Simulation summary

With GGA-PBEsol, we obtain for In_Bi (11-fold site) in a sheet of CuBi (1 in 16) an average DOS within approximately ±0.4 eV of the Fermi level of 0.339 states/eV per atom. With HSE06, we obtain for the (110) surface of In6PSb5 (C2/m) (7.9 Å film) (remark: doubtful: this k-mesh is coarse for a metal) an ionization potential of 4.61 eV. With r²SCAN, we obtain for the (110) surface of Nb2WMo8 (C2/m) (9.3 Å film) a surface formation energy of 3.44 J/m2. Calculations on Re_Si (4-fold site) in BaSi4O9 (P-6c2) (1 in 8) with SevenNet-0 (machine-learned potential) yield a substitution energy of 6.17 eV. Calculations on Al_Zn (site 1 of 3) in MgZnSSe (Cm) (1 in 9) with MS0 yield a calculated max. energy gap near E_F of 2.703 eV and a calculated E_LUMO − E_HOMO of 0.000 eV. Calculations on Sb substituting for S (site 4 of 4) in TaS4 (C2/c) (6.25% Sb) with r²SCAN+D3(BJ) (remark: doubtful) yield a length of lattice vector a of 13.14 angstrom. With GGA-PBEsol, we obtain for CoFe (P4mm) a length of lattice vector a of 2.795 angstrom and a c-axis lattice parameter of 11.24 angstrom. Calculations on the (11-20) surface plane of IrF3 (R-3c) (4.9 Å film) with PET-MAD-S 1.6 (machine-learned potential) yield a surface formation energy of 1.47 J/m2. Calculations on Hf2VGe2 (P4/mbm) with PET-OMat-S (machine-learned potential) yield a heat of formation of -0.59 eV per atom. With MACE-MPA-0 (machine-learned potential), we obtain for V5PtC2 (Immm) a mean atomic volume of 11.5 Å³/atom. Calculations on Pd_Ge in ε-Fe3Ge (1 in 6) with r²SCAN yield an average DOS within approximately ±0.4 eV of the Fermi level of 0.666 states/eV per atom, a degree of spin polarisation around E_F of -42.42 %, a net magnetic moment of the simulation cell (spin only) of 46.9 μ_B and a maximum site-projected spin moment of 2.716 μ_B. With HSE06, we obtain for a neutral Ti-on-Mo antisite (next to 3 Co, 10 Mo and 1 Ti) in TiMo6Co (C2/m) (24-atom cell) an average DOS within approximately ±0.4 eV of the Fermi level of 0.551 states/eV per atom, a degree of spin polarisation around E_F of 12.76 %, a net magnetic moment of the simulation cell (spin only) of 6.333 μ_B and a maximum site-projected spin moment of 2.103 μ_B. Calculations on the (11-20) surface plane of ordered BaS0.25Se0.75 (R-3m) (9.2 Å film) with PET-MAD-S 1.6 (machine-learned potential) yield a surface formation energy of 0.69 J/m2. Calculations on Cd3SnS2TeSe (Pmm2) with r²SCAN yield a calculated bandgap energy of 0.00 eV. Calculations on the (110) surface plane of Sr2MgBi2 (Cmc21) (4.7 Å film) with r²SCAN yield a surface formation energy of 0.60 J/m2. With r²SCAN+rVV10, we obtain for the (111) surface plane of PdZn3 (Pm-3m) (4.4 Å film) (remark: doubtful) an average DOS within approximately ±0.2 eV of the Fermi level of 0.438 states/eV per atom. Calculations on Zn substituting for Cu in Hf3Cu (P4/mmm) (1 in 8) with LDA yield an average DOS within approximately ±0.4 eV of the Fermi level of 0.939 states/eV per atom. With BEEF-vdW, we obtain for the (001) surface plane of SrIrIn2Ga2 (Pmma) (21.8 Å film) (remark: doubtful: it includes the strain energy of another functional's geometry) a surface formation energy of 0.75 J/m2. With GAM, we obtain for the (101) surface plane of Mg2Sc2Ir4B (I4/mmm) (14.0 Å film) a calculated bandgap energy of 0.00 eV. With GGA-PBEsol, we obtain for Pt_Li in LiNb3O8 (Cmcm) (1 in 4) a calculated max. energy gap near E_F of 1.478 eV and a calculated E_LUMO − E_HOMO of 0.000 eV. Experimentally, undoped LiNb3O8 (P21/c) has a band gap of 3.71 eV (powder, diffuse reflectance). Calculations on Ti_Co in Heusler FeCo2Ge (Fm-3m) (1 in 16) with r²SCAN (remark: doubtful) yield a substitution energy of 0.31 eV. With r²SCAN, we obtain for Co3Ni (I4/mmm) an average DOS within approximately ±0.2 eV of the Fermi level of 0.736 states/eV per atom, a ⟨v_F⟩ of 4.100 10⁵ m/s, a degree of spin polarisation around E_F of -64.19 %, a G_H of 102.3 GPa, a VRH-averaged elastic modulus E of 265.2 GPa and an elastic stiffness c11 of 277.5 GPa. Calculations on Ni2CuAl (I4/mmm) with MACE-MPA-0 (machine-learned potential) yield a G_H of 70.49 GPa, a VRH-averaged elastic modulus E of 184.9 GPa, an elastic stiffness c11 of 230.5 GPa, an elastic stiffness c12 of 102.2 GPa, an elastic stiffness c13 of 151.8 GPa and an elastic stiffness c33 of 204.3 GPa. Calculations on As substituting for Se (2-fold site) in Ag2TeSe4 (Pbam) (1 in 16) with HSE06 (remark: doubtful: the cells may differ in a second way, such as a distortion that only some of them made, so their differences needn't come from the stated change) yield a substitution energy of -0.38 eV. With AM05, we obtain for Cu2AlGaSe2Te2 (C2) (remark: doubtful: it includes the strain energy of another functional's geometry) a heat of formation of -0.34 eV per atom. Calculations on HfZr2TiS8 (P2) with HSE06+D3 yield a length of lattice vector a of 5.969 angstrom, a b-axis lattice constant of 7.176 angstrom, a c-axis lattice parameter of 6.208 angstrom, a volumetric mass density of 4.154 g cm⁻³, a mean nearest-neighbour (NN) spacing of 2.477 angstrom and an interaxial angle β in the conventional cell of 90.12 deg. Calculations on a neutral As interstitial in Al8P7As (Pm) (32-atom cell, from the pure elements) with GGA-PBEsol yield an E_f of 3.72 eV. Calculations on Cr_Co^× (next to 10 Co and 2 Cr) in CrCo7 (Fm-3m) (32-atom cell, Cr-rich) with GGA-PBEsol (remark: doubtful) yield an E_f of 0.40 eV. Calculations on InGa3Al4N2P6 (Cm) with MACE-MPA-0 (machine-learned potential) yield a compression modulus of 83 GPa. Calculations on the (100) surface of V5GaAl2 (I4/mmm) (3.7 Å film) with HSE06 yield a calculated bandgap energy of 0.00 eV. With HSE06, we obtain for Si_C in Cr23C6 (Fm-3m) (1 in 6) (remark: doubtful: it includes the strain energy of another functional's geometry) a substitution energy of 1.86 eV. With HSE06, we obtain for the (110) surface plane of ScHfCo2 (P4/mmm) (6.6 Å film) a magnetic moment of 0.31 Bohr magnetons per atom.